Simulation summary

Task: estimate the PBEsol result for ordered Mg₀.₃₇₅Cd₀.₆₂₅Se [Pm, #6].
Answer: theoretical widest gap near the Fermi level 1.180 eV and theoretical gap between filled and empty levels 1.180 eV

Q: What does PBEsol give for a neutral Fr vacancy in FrKAu4P2 [I-4m2] (32-atom cell)?
A: The theoretical widest gap near the Fermi level is 0.954 eV and the theoretical gap between filled and empty levels is 0.000 eV.

Task: estimate the PBEsol+U result for Fe substituting for Si in Mg2GeSiN4 [Pmn21] (1 in 4).
Answer: theoretical widest gap near the Fermi level 1.784 eV and theoretical gap between filled and empty levels 0.052 eV

Q: What does HSE06 give for substitutional Te on the Br site (Te_Br) (next to 2 Lu) in a sheet of ScLuS₂Br₂ (on 1 of 12 sublattice sites)?
A: The theoretical widest gap near the Fermi level is 1.492 eV, the theoretical gap between filled and empty levels is 1.492 eV, the net spin moment of the cell is 1 μB and the largest spin moment on one atom is 0.630 μB.

Q: What does HSE06 give for substitutional Zr on the Ti site (Zr_Ti) in orthorhombic perovskite BTO (25% Zr substitution) (remark: doubtful: the cells may differ in a second way, such as a distortion that only some of them made, so their differences needn't come from the stated change)?
A: The theoretical widest gap near the Fermi level is 4.237 eV and the theoretical gap between filled and empty levels is 4.237 eV.
When undoped BaTiO3 (tetragonal, P4mm) is measured, the band gap is 3.2 eV.

Task: estimate the MGGAC result for Ga₂SrSe₂Te₂ [Cccm, #66].
Answer: theoretical widest gap near the Fermi level 1.883 eV and theoretical gap between filled and empty levels 1.883 eV

Q: What does HSE06 give for TiGe3O8 [P2/m]?
A: The theoretical widest gap near the Fermi level is 3.177 eV and the theoretical gap between filled and empty levels is 3.177 eV.

Q: What does MS-PBEl give for zirconium tungstate (ZrW₂O₈) [Pmn2₁, #31]?
A: The theoretical widest gap near the Fermi level is 3.798 eV and the theoretical gap between filled and empty levels is 3.798 eV.
When ZrW2O8 (P213) is measured, the band gap is 4.0 eV.

Task: estimate the HISS+SOC result for substitutional Se on the S site (Se_S) in c-titanium disulfide (12.5% Se substitution).
Answer: theoretical widest gap near the Fermi level 0.513 eV and theoretical gap between filled and empty levels 0.513 eV
In the lab, undoped TiS2 (CdI2 type, P-3m1) shows a band gap of 0.3 eV (single crystal).

Q: What does HSE06 give for Sb substituting for C in AcCN2F [P21/m] (1 in 6)?
A: The theoretical widest gap near the Fermi level is 1.610 eV, the theoretical gap between filled and empty levels is 1.610 eV, the net spin moment of the cell is 1 μB and the largest spin moment on one atom is 0.309 μB.

Task: estimate the PBEsol result for PdBa₄P₂ [I-42d, #122].
Answer: theoretical widest gap near the Fermi level 0.470 eV and theoretical gap between filled and empty levels 0.470 eV

Q: What does HSE06 give for As substituting for Se in Zn4S3Se [P63mc] (1 in 6)?
A: The theoretical widest gap near the Fermi level is 2.032 eV and the theoretical gap between filled and empty levels is 0.000 eV.

Task: estimate the vdW-DF2 result for substitutional Ga on the Zn site (Ga_Zn) (site 1 of 5) in Zn₅MgSSe₅ [Cm, #8] (on 1 of 15 sublattice sites).
Answer: theoretical widest gap near the Fermi level 1.141 eV and theoretical gap between filled and empty levels 0.000 eV

Task: estimate the HSE06 result for substitutional In on the Zr site (In_Zr) in ZrGe₂N₄ [Cc, #9] (25% In substitution).
Answer: theoretical widest gap near the Fermi level 1.591 eV, theoretical gap between filled and empty levels 1.591 eV, net spin moment of the cell 1 μB and largest spin moment on one atom 0.601 μB

Task: estimate the HSE06 result for substitutional Cl on the O site (Cl_O) in PtNiO₃ [R-3, #148] (on 1 of 24 sublattice sites) (remark: not the ground state; doubtful).
Answer: theoretical widest gap near the Fermi level 1.991 eV

Q: What does GW (G0W0@HSE06) give for arsenopyrite-type iridium pernitride?
A: The theoretical widest gap near the Fermi level is 1.096 eV and the theoretical gap between filled and empty levels is 1.096 eV.

Task: estimate the r²SCAN+rVV10 result for MnTlAsI₆ [P312, #149].
Answer: theoretical widest gap near the Fermi level 1.736 eV and theoretical gap between filled and empty levels 1.736 eV

Q: What does HSE06+D3(BJ) give for La₂SiBr₂ [P-3m1, #164]?
A: The theoretical widest gap near the Fermi level is 0.692 eV and the theoretical gap between filled and empty levels is 0.692 eV.

Q: What does CAM-B3LYP give for ZrCa₆Se₈ [Fm-3m, #225]?
A: The theoretical widest gap near the Fermi level is 5.271 eV and the theoretical gap between filled and empty levels is 5.271 eV.

Task: estimate the HSE06 result for Fe substituting for Zn (site 2 of 2) in CaZn2O3 [P3m1] (1 in 8) (remark: doubtful: the moment doesn't fit the electron count, so bands are partly filled on this k-mesh).
Answer: theoretical widest gap near the Fermi level 2.437 eV, theoretical gap between filled and empty levels 0.000 eV, net spin moment of the cell 4.254 μB and largest spin moment on one atom 3.763 μB

Task: estimate the PBE0 result for a neutral interstitial Ar atom (Arᵢ) in CdSrCs₂As₂ [P-4m2, #115] (48 atoms per supercell).
Answer: theoretical widest gap near the Fermi level 1.932 eV and theoretical gap between filled and empty levels 1.932 eV

Task: estimate the PBEsol+D3(BJ) result for LaCa₄B₃O₁₀ [Cm, #8].
Answer: theoretical widest gap near the Fermi level 4.248 eV and theoretical gap between filled and empty levels 4.248 eV

Q: What does LDA give for substitutional Mn on the In site (Mn_In) in InGeI₃ [Cmcm, #63] (on 1 of 6 sublattice sites) (remark: doubtful: the moment doesn't fit the electron count, so bands are partly filled on this k-mesh)?
A: The theoretical widest gap near the Fermi level is 1.309 eV and the theoretical gap between filled and empty levels is 0.000 eV.

Q: What does HSE06 give for a neutral B vacancy in InGaB2N4 [I-42m] (32-atom cell)?
A: The theoretical widest gap near the Fermi level is 2.058 eV and the theoretical gap between filled and empty levels is 0.000 eV.